How well do first-principles methods describe CuCoP2O7 (P1)?

Volume
- calculated, r²SCAN+U: 10.96 Å³/atom
- expt.: 10.79 Å³/atom (293 K, diffraction)